Computed values

| Formula | Space group | Functional | Volume [Å^3/atom] | expt. |
|---|---|---|---|---|
| Br1 Lu1 O1 | No. 129 | r²SCAN+rVV10 | 19.4 | volume = 19.73 Å³/atom (293 K, diffraction) |
| Sr-In-Bi compound Sr2InBi5 | No. 139 | r²SCAN+rVV10 | 31.1 | - |
| radium gold americium selenide RaAuAmSe3 | No. 63 | r²SCAN+rVV10 | 27.9 | - |
| La-Pt-Ag-Ga compound La2Pt4AgGa3 | No. 115 | DFT-r2SCAN | 19.7 | - |
| Hf-Ti-Rh compound HfTi3Rh2 | No. 99 | DFT-r2SCAN | 16.1 | - |
| barium lanthanum copper sulfide BaLa2CuS4 | No. 63 | r²SCAN+rVV10 | 25.0 | - |
| Ba-Mg-Ag compound Ba6MgAg5 | No. 65 | DFT-r2SCAN | 35.1 | - |
| PaUAs4 | P4mm | DFT-r2SCAN | 22.0 | - |
| potassium protactinium selenide K5Pa3Se8 | No. 166 | r²SCAN+rVV10 | 30.6 | - |
| tantalum vanadium boride Ta2V3B6 | No. 65 | DFT-r2SCAN | 9.5 | - |
| Sc6Co5Ga | Immm | DFT-r2SCAN | 16.3 | - |
| Cr1 Cu2 O8 Sr2 Y1 | No. 123 | r²SCAN+U | 11.7 | - |
| lanthanum gold indium telluride La2AuInTe5 | No. 36 | r²SCAN+rVV10 | 32.0 | - |
| Cu-Al compound CuAl | No. 62 | DFT-r2SCAN | 13.3 | CuAl (C2/m): volume = 14.03 Å³/atom (diffraction) |
| ruthenium tantalum sulfide RuTa3S8 | No. 44 | r²SCAN+rVV10 | 18.9 | - |
| Y-Ni-Al compound YNi2Al3 | No. 191 | DFT-r2SCAN | 15.7 | - |
| Rb2NiBr5 | I4mm | r²SCAN+U+rVV10 | 33.0 | - |
| Sm2TbIn3Te6 | C2/m | r²SCAN+rVV10 | 33.8 | - |
| C11H11NO4S | No. 2 | r²SCAN+rVV10 | 9.4 | - |
| Hg1 K2 O8 S2 | No. 166 | DFT-r2SCAN | 13.2 | - |
| Sr-Mg-Al compound Sr3MgAl | No. 63 | DFT-r2SCAN | 37.7 | - |
| Fe-Ga-Al compound Fe6GaAl | No. 65 | DFT-r2SCAN | 12.1 | - |
| Ba-Mg-In compound Ba3Mg4In4 | No. 71 | DFT-r2SCAN | 31.9 | - |
| Sr-Pd-Ga compound Sr3Pd3Ga8 | No. 12 | DFT-r2SCAN | 19.8 | - |